First-principles data

Y2Hf2Rh3 (space group R-3m) by HSE (remark: doubtful: it includes the strain energy of another functional's geometry) -> energy of formation -1.0 eV/atom
RuPdNi2B2 (space group Fmm2), -0.8% biaxial strain in the (010) plane by SevenNet-0 (machine-learned potential) -> energy relative to the unstrained cell 1.059 meV/atom, mean in-plane stress, positive in tension -2.026 GPa
Rb2LiCrH6 (space group P-3m1) by GGA-PBEsol -> volume 15 Å³/atom
WP (space group I4_1md) by GGA-PBEsol -> volume 14 Å³/atom; vs expt.: WP (Pnma): volume = 14.39 Å³/atom (diffraction)
TiAg8 (space group I4/mmm) by HSE (remark: doubtful: the cell isn't fully relaxed) -> energy of formation 0.1 eV/atom
RuNi6Cu5 (space group Immm) by TM -> density of states within about 0.4 eV of the Fermi level 1.039 states/eV per atom, spin polarisation near the Fermi level -20.74 %, largest spin moment on one atom 0.953 μB
AgLi2LaBi2 (space group P-3m1) by GGA-PBEsol (remark: without LO-TO splitting) -> top optical phonon 343 cm-1
Lu2Co3NiSi4 (space group I212121) by HISS -> calculated band gap 0.0 eV
NbCr6Mo (space group P4/mmm) by mBEEF (remark: doubtful: it includes the strain energy of another functional's geometry) -> energy of formation 0.3 eV/atom
ZnGe2O5 (space group P-1) by r²SCAN -> density 5.780 g/cm³, mean distance to the nearest neighbour 1.816 Å, lattice constant a 5.137 Å, lattice constant b 5.447 Å, lattice constant c 6.874 Å, mean distance from the Zn site to its 8 nearest neighbours 2.392 Å
FePt5 (space group Cmmm), AFM stacking of FM (110) layers by GGA-PBEsol -> density of states within about 0.4 eV of the Fermi level 1.045 states/eV per atom, largest spin moment on one atom 3.196 μB, energy relative to the ferromagnetic start -4.10 meV per Fe atom
Ag2Se3 (space group Immm) by r2SCAN+SOC -> energy of formation 0.1 eV/atom
C4H6 (space group C2/m), biaxial ε_∥ = -1.5%, (001) plane by HSE06+BSE -> binding energy of the lowest direct exciton 2.128 eV, energy of the lowest bright exciton 4.322 eV, refractive index at 589 nm with excitons 1.753
IrCoPb2 (space group P4/mmm) by WC -> density of states within about 0.2 eV of the Fermi level 0.853 states/eV per atom, mean Fermi velocity 3.082 10⁵ m/s, spin polarisation near the Fermi level -28.18 %, largest spin moment on one atom 1.189 μB
RbBrCl2 (space group R-3m), biaxial ε_∥ = -1%, (0001) plane by PET-OMAD-S (machine-learned potential) -> volume 29 Å³/atom
TaVSi (space group P-62m) by GGA-PBEsol -> energy of formation -0.6 eV/atom
C8H8BrNSe2 (space group P2_1), at 2 gigapascals by rVV10 -> mean electron mass 1.83 m_e
Hf5W4 (space group P-3m1) by PET-OMat-S (machine-learned potential) (remark: without LO-TO splitting) -> top optical phonon 167 cm-1
ScRhNiSn (space group I-4m2), in the ScRhPtSn lattice by GGA-PBEsol (remark: doubtful: the average over energy may be far from the value at the Fermi level itself, and can even change the other way) -> density of states within about 0.2 eV of the Fermi level 0.665 states/eV per atom
Hg2GeSe4 (space group I-42m) by r²SCAN -> energy of formation -0.3 eV/atom
Ti2Mo5Co (space group Pmmm), +1% axial strain in the [100] direction by GGA-PBEsol -> longest distance from Co to its first shell of neighbours 3.143 Å, mean transverse strain -0.297 %
CoPd3 (space group P4/nmm), in the CoNi3 lattice by r²SCAN (remark: doubtful) -> elastic constant C44 261.6 GPa, Poisson's ratio (Hill average) 0.375, longitudinal speed of sound in a polycrystal 7.874 km/s, transverse speed of sound in a polycrystal 3.521 km/s, elastic Debye temperature 539.0 K
YTi2Ge4 (space group Immm) by PBEsol+DMFT -> largest lasting moment of a d shell in the paramagnet 0.141 μB, largest instantaneous moment of a d shell 1.643 μB, mass enhancement of the quasiparticles 1.130
LuGe3O6H3 (space group R3m) by MACE-MPA-0 (machine-learned potential) (remark: doubtful: it relaxed to a cell whose proportions differ from the given one's by over 8%) -> elastic constant C11 23.36 GPa, elastic constant C12 34.97 GPa, elastic constant C13 4.34 GPa, elastic constant C33 25.86 GPa, elastic constant C44 -7.01 GPa
LuNiGa5 (space group P4/mmm), biaxial ε_∥ = +4.5%, (001) plane by HSE -> volume 18 Å³/atom
Zr3Se4Te2 (space group C2/m) by r2SCAN+D3(BJ) -> energy of formation -1.4 eV/atom
C7H7NO3S (space group P-1) by rVV10 -> volume 10 Å³/atom; vs expt.: volume = 10.10 Å³/atom (120 K, diffraction)
NbVB6 (space group Cm) by HSE -> calculated band gap 0.0 eV
Li2TlICl2 (space group I-42m) by rMS-RPBEl -> energy of formation -1.3 eV/atom
Li2Ga2S3Te (space group C2) by MACE-MPA-0 (machine-learned potential) -> shear modulus (Hill average) 18.83 GPa, Young's modulus (Hill average) 48.09 GPa, Poisson's ratio (Hill average) 0.277, longitudinal speed of sound in a polycrystal 4.216 km/s, transverse speed of sound in a polycrystal 2.342 km/s, elastic Debye temperature 273.9 K
Cd2Zr3O8 (space group C2/m) by HSE -> calculated smallest direct gap 4.957 eV
AgBC4PN3 (space group R3m), +2.4% axial strain in the [11-20] direction by r²SCAN (remark: doubtful) -> mean electron mass 2.95 m_e